Calculated properties

At the vdW-DF-cx level, monoclinic RuNiSi2 (P21) (-3% uniaxial strain parallel to [001]) shows a volume of 12 Å³ per atom.

According to DFT (r2SCAN), orthorhombic TaW3 (Ama2) has a volume of 17 Å³ per atom.

According to DFT-PBE, tetragonal MgZn3O4 (I-42m) (-0.75% equibiaxial strain in (100)) has a volume of 12 Å³ per atom.

According to PET-MAD-S 1.6 (machine-learned potential), tetragonal HfZr3O8 (P-4m2) (-1% uniaxial strain parallel to [001]) has a volume of 11 Å³ per atom.

According to DFT (LDA), orthorhombic hafnium zirconate (Pmmn) (-0.8% equibiaxial strain in (001)) has a volume of 11 Å³ per atom.

According to DFT-PBE, fcc elemental ruthenium has a volume of 14 Å³ per atom. Experimentally, Ru (P63/mmc) has a volume of 13.57 Å³/atom (diffraction).

According to PET-OMat-S (machine-learned potential), trigonal VWN2 (P-3m1) has a volume of 9 Å³ per atom.

According to PBEsol+D3(BJ)-ATM, tetragonal zinc monoselenide (P4/nmm) (-1.5% equibiaxial strain in (001)) has a volume of 20 Å³ per atom. Experimentally, unstrained ZnSe (F-43m) has a volume of 22.55 Å³/atom (diffraction).